DFT results

With MACE-MPA-0 (machine-learned potential), we obtain for the V-Cr-Ru compound V2CrRu9 (P4/mmm, No. 123) a bulk modulus K of 263 GPa.
Calculations on zirconium vanadium telluride (Zr2VTe4) (P-1, No. 2) with PET-OMat-S (machine-learned potential) yield a bulk modulus K of 57 GPa.
With MACE-MPA-0 (machine-learned potential), we obtain for the Co-In compound Co7In (Fm-3m, No. 225) a bulk modulus K of 181 GPa.
Calculations on Ti3TaNb2GeSi2 (Ima2) with PET-OMAD-S (machine-learned potential) yield a bulk modulus K of 163 GPa.
Calculations on Ca2Sb2O7 (P21) with DFT (PBEsol) yield a bulk modulus K of 106 GPa. Experimentally, Ca2Sb2O7 (Imma) has a bulk modulus of 154.6 GPa (295 K, high-pressure X-ray diffraction to 9.23 GPa).
With DFT (PBEsol), we obtain for Ga4PAs3 (Amm2) a bulk modulus K of 73 GPa.
With DFT (PBEsol), we obtain for strontium calcium rhodium sulfide (Sr2CaRhS6) (P2_1/c, No. 14) a bulk modulus K of 57 GPa.
With DFT (PBEsol), we obtain for tungsten nickel gallium sulfide (W4NiGaS8) (F-43m, No. 216) a bulk modulus K of 148 GPa.
With PET-OMat-S (machine-learned potential), we obtain for aluminum manganese nickel carbide (AlMnNi2C) (P4/mmm, No. 123) a bulk modulus K of 222 GPa.
Calculations on Mn6AlGe (P-6m2) with DFT (r2SCAN) (remark: not the ground state) yield a bulk modulus K of 56 GPa.
With DFT (r2SCAN), we obtain for C3Ga6N2 (R-3m, No. 166) a bulk modulus K of 157 GPa.
Calculations on face-centered cubic Rn (starting from cubic close packing) with HSE06+D3 yield a bulk modulus K of 2 GPa.
Calculations on potassium barium arsenide (KBaAs) (F-43m, No. 216) with PET-MAD-S 1.6+D3(BJ) (machine-learned potential) yield a bulk modulus K of 24 GPa.
Calculations on cobalt manganese vanadium oxide (CoMn2VO6) (R3, No. 146) with SevenNet-0 (machine-learned potential) yield a bulk modulus K of 113 GPa.
With DFT (PBEsol), we obtain for the Mn-Ru-Ga compound MnRu3Ga4 (P4/mmm, No. 123) (in the unit cell of MnFe3Ga4) a bulk modulus K of 328 GPa.
With DFT (LDA), we obtain for LiNbRuPb (F-43m) a bulk modulus K of 165 GPa.